{"formula": "La5AsSe4", "sg": "#139", "xc": "r2SCAN+rVV10", "atomic volume [Å³/atom]": 28.4}
{"formula": "Sr16Co7Nb8SbO48", "sg": "#12", "xc": "r2SCAN+U", "net spin moment [μB per atom]": 0.03}
{"formula": "Sc4C3", "sg": "#220", "xc": "an optimally tuned hybrid", "calculated band gap [eV]": 0.65}
{"formula": "LiNdTi2O6", "sg": "Pmc21", "case": "(010) surface", "xc": "DFT (r2SCAN)", "surface energy σ [J/m2]": 1.18}
{"formula": "SnS2", "sg": "Fd-3m", "xc": "r2SCANh", "formation energy per atom [eV per atom]": -0.49, "expt.": "SnS2 (P-3m1): formation enthalpy -36.7 kcal/mol, or -0.53 eV/atom (298 K)"}
{"formula": "Y3Se2", "sg": "#166", "case": "(01-12) surface plane", "xc": "DFT (r2SCAN)", "surface energy σ [J/m2]": 0.91}
{"formula": "BaZn(CO3)F2", "sg": "#176", "xc": "hybrid DFT (HSE06)", "calculated minimum direct band gap [eV]": 7.21, "calculated E_gap with SO coupling [eV]": 7.15}
{"formula": "Tb2OsAl4Si2", "sg": "#139", "case": "(001) surface plane", "xc": "DFT (r2SCAN)", "surface energy σ [J/m2]": 0.90}
{"formula": "anti-bixbyite cadmium nitride", "case": "without spin polarization", "xc": "r2SCAN+rVV10", "calculated band gap [eV]": 0.00}
{"formula": "DyNb2Ga4", "sg": "#139", "case": "(103) surface plane", "xc": "DFT (r2SCAN)", "electron work function [eV]": 3.81}
{"formula": "ScSF", "sg": "#63", "case": "(010) surface plane", "xc": "DFT (r2SCAN)", "surface energy σ [J/m2]": 0.33}
{"formula": "Ca3C3Cl2", "sg": "Cmcm", "xc": "r2SCAN+rVV10", "calculated band gap [eV]": 1.50}
{"formula": "Ba2InTaO6", "sg": "Fm-3m", "case": "(100) surface", "xc": "DFT (r2SCAN)", "remark": "from the mean of two faces 2.0 eV apart", "χ (semilocal DFT) [eV]": 0.39, "ionization potential (semilocal DFT) [eV]": 5.22}
{"formula": "ordered Hg0.4Cd0.4Zn0.2Te", "sg": "#119", "xc": "DFT (r2SCAN)", "atomic volume [Å³/atom]": 33.9}
{"formula": "AgScSe2", "sg": "#164", "xc": "HSE06 with spin-orbit coupling where it matters, averaged at 300 K, over all directions", "average hole effective mass (HSE06) [m0]": 0.33}
{"formula": "CaZnBi2", "sg": "#129", "xc": "r2SCAN+rVV10", "atomic volume [Å³/atom]": 27.1}
{"formula": "Ta2Nb3C4", "sg": "#12", "case": "H in an interstitial position (H_i)", "xc": "DFT (r2SCAN)", "binding energy E_b of one inserted H atom [eV]": 0.08, "relaxation volume of one H interstitial [Å^3]": 0.2, "change in total magnetic moment of the cell on adding one H atom [μB]": 0.00}
{"formula": "ordered In0.5Al0.5Sb", "sg": "#122", "xc": "RPBE", "RPBE adsorption energy of H [eV]": 0.54}
{"formula": "BaRh2Ge4S6", "sg": "Pbca", "xc": "HSEsol", "calculated band gap [eV]": 2.15}
{"formula": "CuNiSe2", "sg": "#2", "xc": "DFT (r2SCAN)", "remark": "the magnetic order is undecided", "net spin moment [μB per atom]": 0.00}
{"formula": "monoclinic hafnia", "sg": "#14", "case": "Ta incorporated on the Hf sublattice (Ta_Hf)", "xc": "the study of a defect in HSE06 (with r2SCAN's lattice and size correction)", "E_C − E_D (HSE06) [eV]": 1.26, "defect acceptor ionization energy E_A − E_V calculated with HSE06 [eV]": 5.07, "deepest defect energy level above the VBM or below the CBM, whichever is closer (DFT-HSE06) [eV]": 1.26}
{"formula": "thallium metaborate", "sg": "#76", "xc": "DFT (r2SCAN)", "atomic volume [Å³/atom]": 16.1, "expt.": "volume 15.91 Å³/atom (diffraction)"}
{"formula": "AgMgGaSe3", "sg": "#20", "case": "neutral vacancy on the Ag sublattice (V_Ag), Ag-rich regime", "xc": "r2SCAN+rVV10", "energy of formation [eV]": 0.96}
{"formula": "Sr6Co5O15", "sg": "R32", "xc": "DFT (r2SCAN)", "remark": "the magnetic order is undecided", "maximum local moment m_max [μB]": 0.92, "saturation magnetization [T]": 0.11, "Fermi-level spin polarization magnitude [%]": 100, "ferromagnetic stabilization energy relative to the lowest competing magnetic order [meV per magnetic atom]": 1}
{"formula": "Al2SiTe", "sg": "I-42d", "xc": "hybrid DFT (HSE06)", "calculated minimum direct band gap [eV]": 1.57, "calculated E_gap with SO coupling [eV]": 1.44}
{"formula": "copper metavanadate", "sg": "#2", "case": "(011) surface plane", "xc": "DFT (r2SCAN)", "remark": "perhaps lowered by a distortion", "surface energy σ [J/m2]": 0.49}
{"formula": "corundum-type Mg4Ta2O9", "sg": "#165", "xc": "G0W0@r2SCAN, before the exciton", "calculated E_g (G0W0, no excitonic correction) [eV]": 6.94}
{"formula": "Ba2VO4", "sg": "#14", "xc": "hybrid DFT (HSE06)", "formation energy per atom [eV per atom]": -2.87}
{"formula": "Ca3Ag2Ga9", "sg": "#59", "case": "(132) surface plane", "xc": "DFT (r2SCAN)", "surface energy σ [J/m2]": 0.84}
{"formula": "HfMoN", "sg": "P4/nmm", "case": "(001) surface", "xc": "the study of adsorption in HSE06 (starting from r2SCAN's structures)", "E_ads of OH (HSE06) [eV]": -0.69}
{"formula": "InSnTe", "sg": "#166", "xc": "r2SCAN+rVV10", "formation energy per atom [eV per atom]": -0.28}
{"formula": "Sr8Y3Cu8ScNb4O32", "sg": "#1", "xc": "r2SCAN+U", "bulk modulus [GPa]": 131}